DFT results

chalcopyrite CuGaSe<sub>2</sub>, +0.8% (110) biaxial strain by SevenNet-0 (machine-learned potential) → atomic volume 22.8 A^3/atom; vs experiment: unstrained CuGaSe2 (I-42d): volume = 21.76 Å³/atom (293 K, diffraction)
Mg<sub>2</sub>Ga<sub>2</sub>Te<sub>2</sub>Se<sub>3</sub> in P-3m1, no. 164 by rev-vdW-DF2 → atomic volume 26.0 A^3/atom
Li<sub>2</sub>BeSnSe<sub>4</sub> in I-4, no. 82, at 0.5 GPa by SG4 → atomic volume 22.3 A^3/atom
CuAgSbO<sub>3</sub> in Pc, no. 7, at 2.5 GPa by r2SCAN+D3(BJ) → atomic volume 12.7 A^3/atom
MnBPb in P2<sub>1</sub>/m, no. 11, ↑↑ spin arrangement by AM05 → atomic volume 15.3 A^3/atom
Ni2Co7 in Immm by EAM (force field) → atomic volume 11.1 A^3/atom
In<sub>2</sub>Al<sub>4</sub>P<sub>3</sub>Sb<sub>3</sub> in P3m1, no. 156 by GGA-PBEsol → atomic volume 26.3 A^3/atom
Ti<sub>2</sub>Pd<sub>3</sub>NiGe<sub>3</sub> in Amm2, no. 38, -0.75% (001) biaxial strain by PET-MAD-S 1.6 (machine-learned potential) → atomic volume 15.0 A^3/atom
Co5Pd3 in R3m, at 10 GPa by r²SCAN → atomic volume 12.0 A^3/atom
Sb<sub>2</sub>Se<sub>2</sub>Te in R-3m, no. 166, at 0.5 GPa by r2SCAN+D3(BJ) → atomic volume 28.4 A^3/atom; vs experiment: Sb2Se2Te (R3m) at ambient pressure: volume = 28.79 Å³/atom (diffraction)
Ir<sub>4</sub>Mn in C2/m, no. 12, at 8 GPa by GGA-PBEsol → atomic volume 13.3 A^3/atom
LiRu3C in Pm-3m by MS-PBEl → atomic volume 12.6 A^3/atom
Cs2Ba2AsSb in P4mm by r²SCAN → atomic volume 49.5 A^3/atom
TaWNb<sub>2</sub>Si<sub>4</sub>P<sub>4</sub> in I4mm, no. 107 by r2SCAN+SOC → atomic volume 14.9 A^3/atom
SbF<sub>3</sub> in P6<sub>3</sub>/mmc, no. 194 by PET-OMat-S (machine-learned potential) → atomic volume 12.6 A^3/atom; vs experiment: SbF3 (Ama2): volume = 16.76 Å³/atom (diffraction)
YSn<sub>3</sub>N<sub>4</sub> in P6<sub>3</sub>/mmc, no. 194 by r²SCAN → atomic volume 14.6 A^3/atom